According to DFT-PBEsol, substitutional Hf on the Zr site (site 2 of 2) in ZrTiN2 (space group C2/m) (16.7% Hf doping) has a cell parameter a of 5.372 Å, a b-axis length of 9.336 Å, a unit cell dimension c of 5.369 Å, a mean dopant-site bond length (CN = 6) of 2.191 Å and a volume change per atom of -0.361 %.
According to PET-MAD-S 1.6 (machine-learned potential), HfVGe (space group I4/mmm) has a formation energy of -0.67 eV per atom.
According to DFT-PBEsol, a neutral N vacancy (next to 1 Si) in Zr3Si3N8 (space group R3) (28-atom cell) has a computed width of the largest electronic gap close to E_F of 1.407 eV and a computed occupied-unoccupied gap of 0.306 eV.
According to PBE0@PBE, a sheet of BiSbTe3 (space group C2/m) (1 layer) has a computed minimum direct energy gap of 1.993 eV.
At the DFT-PBE level, the (010) surface plane of MoP2 (space group Cmc21) (film thickness 5.6 Å) (remark: doubtful: it includes the strain energy of another functional's geometry) shows a specific surface energy of 1.27 J/m2.
According to PBEsol+D3(BJ), a 2D sheet of As (space group Cmce) (5 monolayers) has a workfunction of 4.37 eV. In experiments on As (R-3m), the work function is 3.75 eV (photoelectric).
According to SevenNet-0 (machine-learned potential), Al4NiAg3 (space group R-3m) has a Debye temperature (elastic) of 275.5 K.
At the DFT-PBEsol level, hexagonal Pt2Si shows a formation energy of -0.67 eV per atom. In the lab, Pt2Si (I4/mmm) shows a formation enthalpy of -213.4 kJ/mol.
According to BLYP, Mg4SnPbP4 (space group I-42m) has a volume per atom of 23.5 Å³/atom.
According to GFN1-xTB (tight binding), NbWMoReS8 (space group Pmm2) (remark: doubtful: it relaxed to a cell whose proportions differ from the given one's by over 8%) has a D(E) averaged from about 0.4 eV below to about 0.4 eV above E_F of 0.508 states/eV per atom, a highest phonon frequency at q = 0 for the cell used in the calculation of 399.0 cm^-1 and an enthalpy of mixing ΔH_mix from the Pmm2 end members W2MoReS8 and Nb2MoReS8 of -5.191 meV atom⁻¹.
At the DFT (LDA) level, substitutional Ga on the Pb site in PbNbO3 (space group Pm-3m) (1/8 substitution) (remark: doubtful: it includes the strain energy of another functional's geometry) shows a ΔE_sub of -0.36 eV.
According to DFT-PBEsol, LaNi2Ge2 (space group I4/mmm) has a formation energy of -0.72 eV per atom.
According to DFT-PBEsol, the (11-20) surface of LaLuCO (space group R3m) (3.6 Å film) has a computed bandgap of 0.40 eV.
At the rev-vdW-DF2 level, a 2D sheet of Sn4SSe2Te (space group Pm) (1 layer thick) (remark: doubtful) shows an electron effective mass m* of 0.20 m0.
According to PBE+D3(BJ), a 2D sheet of SnZnSe2 (space group R3m) (1 layer thick) (remark: doubtful) has a conduction band minimum below the vacuum level of 3.96 eV.
At the rev-vdW-DF2 level, substitutional Sn on the As site in Ag3AsO4 (space group P-43n) (1/4 substitution) (remark: doubtful: it includes the strain energy of another functional's geometry) shows a ΔE_sub of 0.68 eV.
At the DFT-PBE level, the (110) surface plane of TaNbRu2 (space group P4/mmm) (film thickness 4.3 Å) shows a specific surface energy of 2.32 J/m2.
At the DFT-PBE level, a neutral Cu-on-Sb antisite in Cu2Co2AsSb (space group P4mm) (24-atom cell) shows a D(E) averaged from about 0.4 eV below to about 0.4 eV above E_F of 0.653 states/eV per atom, a total spin moment per cell of 0.000 μB and a maximum atom-resolved spin moment of 0.001 μB.
At the MACE-MPA-0 (machine-learned potential) level, TiIn3O6 (space group R3) shows a G_Hill of 51.50 GPa, an isotropic Young's modulus in the Voigt–Reuss–Hill (VRH) scheme of 137.9 GPa, a highest phonon frequency at q = 0 for the cell used in the calculation of 486.9 cm^-1, an enthalpy of mixing ΔH_mix from the R-3c end members Ti2O3 and In2O3 of 35.27 meV atom⁻¹, a Voigt-Reuss-Hill Poisson ratio ν_VRH of 0.339 and an aggregate compressional wave velocity V_P of 5.743 km s⁻¹.
According to DFT-PBEsol, the (101) surface plane of CsMn2P2 (space group I4/mmm) (film thickness 3.6 Å) has a workfunction of 3.92 eV.
At the DFT-PBE level, a neutral P interstitial in InAlP2 (space group P-4m2) (32-atom cell) shows a maximum host-atom displacement of 1.018 Å.
At the LDA (VWN) level, a 2D sheet of 1T-SnSSe (3 monolayers) shows a computed minimum direct energy gap of 0.918 eV.
According to DFT-PBEsol, the (110) surface plane of Na2HF (space group P4/mmm) (film thickness 9.4 Å) has a VBM depth below vacuum of 4.36 eV.
At the PBE+U level, the (100) surface plane of MgZnF4 (space group Cmmm) (film thickness 12.9 Å) (remark: doubtful: it includes the strain energy of another functional's geometry) shows a specific surface energy of 0.45 J/m2.
At the DFT-r2SCAN level, the (010) surface plane of Pd2GeSi (space group P21/m) (film thickness 3.5 Å) (remark: doubtful: it includes the strain energy of another functional's geometry) shows a specific surface energy of 1.13 J/m2.
According to HSE06@PBE, AlInN2 (space group P4/mmm) has a computed bandgap of 2.42 eV. As measured, Al0.5In0.5N (alloy, wurtzite, P63mc) has an optical gap of 2.56 eV (film, sputtered on sapphire, degenerate n-type 10^20-10^21 cm-3, Burstein-Moss shifted).
At the MACE-MPA-0 (machine-learned potential) level, Y4Sc2AlInN8 (space group P1) shows a G_Hill of 96.53 GPa, an isotropic Young's modulus in the Voigt–Reuss–Hill (VRH) scheme of 237.6 GPa, a highest phonon frequency at q = 0 for the cell used in the calculation of 587.4 cm^-1, an enthalpy of mixing ΔH_mix from the Cm end members Y2ScInN4 and Y2ScAlN4 of -1.672 meV atom⁻¹, a Voigt-Reuss-Hill Poisson ratio ν_VRH of 0.231 and an aggregate compressional wave velocity V_P of 7.101 km s⁻¹.
According to DFT-PBEsol, the (010) surface plane of HfZrTiN3 (space group Imm2) (film thickness 9.0 Å) has a workfunction of 2.48 eV.
According to HSE06@PBE, the (11-20) surface plane of MgGeN2 (space group P3m1) (film thickness 6.4 Å) has a computed bandgap of 2.25 eV. In the lab, MgGeN2 (Pna21) shows a band gap of 4.28 eV (film, optical transmittance).
According to DFT-PBEsol, N substituting for O (site 3 of 3) in SiO2 (space group Ima2) (6.25% N) has a total spin moment per cell of 1 μB and a maximum atom-resolved spin moment of 0.499 μB.
At the DFT-PBEsol level, TaW3Si8 (space group Fmmm) shows a D(E) averaged from about 0.4 eV below to about 0.4 eV above E_F of 0.231 states/eV per atom.
At the DFT-PBE level, the (001) surface plane of YNbO4 (space group P2/c) (film thickness 10.5 Å) shows a computed minimum direct energy gap of 3.582 eV. In experiments on bulk YNbO4 (C2/c), the optical gap is 4.3 eV (luminescence excitation spectrum).